formula & space group & system & theory & result & experiment \\
\hline
MoPd$_4$ intermetallic & R$\bar{3}$m & - & r2SCAN & a 2.762 Å; c-axis length 33.99 Å & - \\
IrPTe & Pbca & As replacing P, substitution level 1/8 & r2SCAN & a 6.088 Å; unit-cell parameter b 6.112 Å; c-axis length 12.33 Å; doped-site bond distance d$_{avg}$, averaged over the 4 nearest neighbours 2.498 Å; relative change in mean atomic volume 0.882 % & - \\
Ti$_2$CuPtAl$_4$ intermetallic & P4/mmm & - & r2SCAN & a 2.873 Å; c-axis length 7.206 Å; crystallographic density D$_x$ 6.455 g/cm³; nearest-neighbor distance averaged over all atoms 2.664 Å; Cu–neighbour distance averaged over the 12 closest atoms 2.697 Å; Pt–neighbour distance averaged over the 12 closest atoms 2.697 Å & - \\
Mg$_3$WN$_4$ (magnesium tungsten nitride) & Pmn2$_1$ & - & r2SCAN & a 6.734 Å; unit-cell parameter b 5.821 Å; c-axis length 5.243 Å & a = 6.751, b = 5.854, c = 5.232 Å (295 K, laboratory powder XRD, on the paper's own axes) \\
stannite Cu$_2$ZnSnS$_4$ & - & Cd replacing Zn, substitution level 1/4 & r2SCAN & a 5.448 Å; c-axis length 10.86 Å; doped-site bond distance d$_{avg}$, averaged over the 4 nearest neighbours 2.519 Å; relative change in mean atomic volume 1.776 % & - \\
Cu4Zn2Sn2TeS5Se2 & P1 & far pair & HSE06 & a 7.935 Å; unit-cell parameter b 10.47 Å; c-axis length 10.49 Å; minimum Te–Te separation 5.582 Å & - \\
RbGaBr6 & P1 & Te substituting for Br (site 3 of 6), 1 in 18 & PBEsol & a 6.346 Å; unit-cell parameter b 6.785 Å; c-axis length 7.351 Å; d$_{avg}$ (doped site to nearest atom) 2.531 Å; relative change in mean atomic volume 1.212 % & - \\
Ag$_2$ZnAlF$_7$ (silver zinc aluminum fluoride) & Imma & Hg replacing Ag (8-fold site), substitution level 1/8 & r2SCAN & a 7.257 Å; unit-cell parameter b 10.07 Å; c-axis length 7.681 Å; doped-site bond distance d$_{avg}$, averaged over the 8 nearest neighbours 2.685 Å; relative change in mean atomic volume 1.190 % & - \\
Ir$_3$Si$_2$ (iridium silicide) & P$\bar{3}$m1 & Mn replacing Ir (11-fold site), substitution level 1/18 & r2SCAN & a 3.983 Å; c-axis length 5.135 Å; doped-site bond distance d$_{avg}$, averaged over the 11 nearest neighbours 2.686 Å; relative change in mean atomic volume 0.062 % & - \\
half-Heusler HfRhAs & F$\bar{4}$3m & - & r2SCAN & a 6.044 Å & - \\
Ti$_2$In$_5$ intermetallic & - & (100) thin film, with a thickness of about 10 Å & PBEsol & a 2.970 Å; unit-cell parameter b 9.926 Å; nearest-neighbor distance averaged over all atoms 2.882 Å; vertical distance between the top and bottom atoms 9.137 Å & - \\
Y$_3$AlC$_3$ (yttrium aluminum carbide) & Pmma & Ga replacing Al, substitution level 1/4 & r2SCAN & a 7.053 Å; unit-cell parameter b 3.583 Å; c-axis length 9.934 Å; d$_{avg}$ (doped site to nearest atom) 2.051 Å; relative change in mean atomic volume -0.304 % & - \\
stannite-type Cu$_2$HgGeS$_4$ & - & As replacing Hg, substitution level 1/4 & r2SCAN & a 5.573 Å; c-axis length 10.27 Å; doped-site bond distance d$_{avg}$, averaged over the 4 nearest neighbours 2.520 Å; relative change in mean atomic volume 0.159 % & - \\
Ti3AlC & Pm-3m & As substituting for Al, 25% As & r2SCAN & a 4.154 Å; doped-site bond distance d$_{avg}$, averaged over the 12 nearest neighbours 2.954 Å; relative change in mean atomic volume -0.959 % & - \\
Hf$_2$TaSe$_6$ (hafnium tantalum selenide) & C2/m & - & r2SCAN+D3(BJ) & a 16.50 Å; unit-cell parameter b 3.651 Å; c-axis length 7.645 Å; crystallographic density D$_x$ 7.615 g/cm³; nearest-neighbor distance averaged over all atoms 2.624 Å; lattice angle β of the conventional cell 106.6 degrees & - \\
SnTaO$_3$ (tin tantalum oxide) & C2 & Ga replacing Sn (site 2 of 2), substitution level 1/6 & r2SCAN & a 5.301 Å; unit-cell parameter b 9.181 Å; c-axis length 6.988 Å; doped-site bond distance d$_{avg}$, averaged over the 2 nearest neighbours 2.226 Å; relative change in mean atomic volume -1.042 % & - \\
Au$_3$Ag$_2$Sn$_3$ intermetallic & P6$_3$/mcm & - & PBEsol & a 8.202 Å; c-axis length 5.707 Å; crystallographic density D$_x$ 11.62 g/cm³; nearest-neighbor distance averaged over all atoms 2.794 Å; minimum interatomic distance 2.774 Å & - \\
FePdNi$_6$ intermetallic & P$\bar{6}$m2 & Pt replacing Ni (site 1 of 2), substitution level 1/18 & r2SCAN & a 5.073 Å; c-axis length 4.150 Å; doped-site bond distance d$_{avg}$, averaged over the 12 nearest neighbours 2.585 Å; relative change in mean atomic volume 2.195 % & - \\
Al$_6$AsSb$_5$ & Cm & Te replacing Sb (site 4 of 5), substitution level 1/30 & r2SCAN & a 18.72 Å; unit-cell parameter b 4.332 Å; c-axis length 8.612 Å; doped-site bond distance d$_{avg}$, averaged over the 4 nearest neighbours 2.755 Å; relative change in mean atomic volume 0.186 % & - \\
C15 NbCo2 & Fd-3m & Sb substituting for Co, 25% Sb & r2SCAN & a 6.964 Å; doped-site bond distance d$_{avg}$, averaged over the 6 nearest neighbours 2.457 Å; relative change in mean atomic volume 13.57 % & - \\
NpAu2Si2 & I4/mmm & - & PBEsol & a 4.158 Å; c-axis length 10.35 Å & a = 4.248, c = 10.221 Å (diffraction) \\
Ag$_2$GeTe$_3$ & Cc & - & r2SCAN & a 7.622 Å; unit-cell parameter b 13.55 Å; c-axis length 7.629 Å & - \\
chalcopyrite ZnSiAs$_2$ & - & Hf replacing Zn, 10% Hf doping & r2SCAN & a 5.641 Å; c-axis length 10.96 Å; doped-site bond distance d$_{avg}$, averaged over the 4 nearest neighbours 2.577 Å; relative change in mean atomic volume 1.527 % & - \\
AgAl$_6$ intermetallic & R$\bar{3}$m & - & r2SCAN & a 2.853 Å; c-axis length 47.95 Å & - \\
Ge3S2Se & P21/m & Te substituting for S (site 2 of 2), 1 in 8 & r2SCAN+rVV10 & a 5.824 Å; unit-cell parameter b 3.705 Å; c-axis length 12.57 Å; doped-site bond distance d$_{avg}$, averaged over the 3 nearest neighbours 2.761 Å; relative change in mean atomic volume 3.142 % & - \\
Ga$_5$AlAs$_2$Sb$_4$ & Pmm2 & - & r2SCAN & a 4.239 Å; unit-cell parameter b 4.242 Å; c-axis length 17.91 Å & - \\
ordered In$_{0.5}$Ga$_{0.5}$S$_{0.25}$Se$_{0.75}$ & P1 & As replacing S (site 2 of 2), substitution level 1/4 & r2SCAN+D3(BJ) & a 3.851 Å; unit-cell parameter b 6.733 Å; c-axis length 16.57 Å; doped-site bond distance d$_{avg}$, averaged over the 3 nearest neighbours 2.470 Å; relative change in mean atomic volume -0.339 % & - \\
Co$_2$ZrSi$_2$ (cobalt zirconium silicide) & I4/mmm & Sr replacing Zr, substitution level 1/5 & r2SCAN & a 3.771 Å; c-axis length 9.634 Å; doped-site bond distance d$_{avg}$, averaged over the 16 nearest neighbours 3.014 Å; relative change in mean atomic volume 3.137 % & - \\
ordered InTa$_{0.5}$Nb$_{0.5}$N$_2$ & P$\bar{6}$m2 & - & r2SCAN & a 3.097 Å; c-axis length 11.12 Å & - \\
PbIn$_2$O$_4$ (lead indium oxide) & Fd$\bar{3}$m & - & HSE06 & a 9.486 Å; crystallographic density D$_x$ 7.793 g/cm³; nearest-neighbor distance averaged over all atoms 2.230 Å; In–neighbour distance averaged over the 6 closest atoms 2.209 Å & - \\
Mg2SiTe4 & I-42m & - & r2SCAN & a 6.636 Å; c-axis length 11.04 Å & - \\
AgAuGa$_2$Se$_4$ (silver gold gallium selenide) & I$\bar{4}$ & Sn replacing Ga (site 2 of 2), 25% Sn doping & PBEsol & a 5.919 Å; c-axis length 11.55 Å; doped-site bond distance d$_{avg}$, averaged over the 4 nearest neighbours 2.694 Å; relative change in mean atomic volume 4.457 % & - \\